Simulation summary

Q: What does r2SCAN+U give for MnOsO4 (manganese osmium oxide) (P2_1/c)?
A: The volume per atom is 10.7 Å^3/atom.

Task: estimate the GGA-PBE result for the V-Ir compound V2Ir7 (Cmmm).
Answer: volume per atom 14.1 Å^3/atom

Task: estimate the GGA-PBE result for Ni2MnF6 (nickel manganese fluoride) (P312).
Answer: volume per atom 11.8 Å^3/atom

Task: estimate the r2SCAN+rVV10 result for AsCl2F (P2_12_12_1).
Answer: volume per atom 23.4 Å^3/atom

Q: What does r²SCAN give for BiHgS2Br (C2/m)?
A: The volume per atom is 26.3 Å^3/atom.

Q: What does r²SCAN give for Li2NdTe2 (lithium neodymium telluride) (P-3m1)?
A: The volume per atom is 26.6 Å^3/atom.

Task: estimate the GGA-PBE result for Lu2In2Hf3O12 (lutetium indium hafnium oxide) (P1).
Answer: volume per atom 12.7 Å^3/atom

Task: estimate the r²SCAN result for Fe2VO4 (Fd-3m).
Answer: volume per atom 10.6 Å^3/atom

Q: What does HSE06+D3 give for CsLa2Cl5 (cesium lanthanum chloride) (I4/mcm)?
A: The volume per atom is 28.2 Å^3/atom.

Task: estimate the r²SCAN result for Li3AlN2 (I-42d).
Answer: volume per atom 8.8 Å^3/atom
Experiment gives Li3AlN2 (Ia-3) a volume of 8.87 Å³/atom (diffraction).

Task: estimate the r²SCAN result for SmMg2Pt2Sb3 (P3m1).
Answer: volume per atom 23.5 Å^3/atom

Task: estimate the r2SCAN+D4 result for P4S3Br2 (R3m).
Answer: volume per atom 31.0 Å^3/atom

Q: What does r2SCAN+U give for Mn2F5 (manganese fluoride) (Pc)?
A: The volume per atom is 17.4 Å^3/atom.

Q: What does r2SCANh give for Li5GaO4 (P-42m)?
A: The volume per atom is 9.0 Å^3/atom.
Experiment gives Li5GaO4 (Pbca) a volume of 9.60 Å³/atom (diffraction).

Q: What does r²SCAN give for CdZn2MnS4 (P3m1)?
A: The volume per atom is 21.5 Å^3/atom.

Task: estimate the r²SCAN result for KLaO2 (potassium lanthanum oxide) (P6_3/mmc) (NM calculation).
Answer: volume per atom 17.9 Å^3/atom
When KLaO2 (R-3m) is measured, the volume is 18.49 Å³/atom (diffraction).

Task: estimate the GGA-PBE result for PbI2 (lead iodide) (P-3m1).
Answer: volume per atom 49.5 Å^3/atom
In the lab, it shows a volume of 41.79 Å³/atom (diffraction).

Q: What does r2SCAN+U give for K2CoF6 (potassium cobalt fluoride) (Fm-3m)?
A: The volume per atom is 14.6 Å^3/atom.

Q: What does r²SCAN give for LiCrSe (lithium chromium selenide) (P4/nmm)?
A: The volume per atom is 18.2 Å^3/atom.

Task: estimate the r2SCAN+D4 result for NO3Cl (Cmc21).
Answer: volume per atom 16.0 Å^3/atom

Task: estimate the r²SCAN result for Sr2CoGa2O7 (strontium cobalt gallium oxide) (P-42_1m).
Answer: volume per atom 14.7 Å^3/atom

Task: estimate the r2SCAN+rVV10 result for PuSbTe (P4/nmm).
Answer: volume per atom 28.7 Å^3/atom

Q: What does r²SCAN give for Lu3PbB (lutetium lead boride) (Pm-3m)?
A: The volume per atom is 23.3 Å^3/atom.

Task: estimate the r²SCAN result for ZnBe2N2 (zinc beryllium nitride) (Pnma).
Answer: volume per atom 8.2 Å^3/atom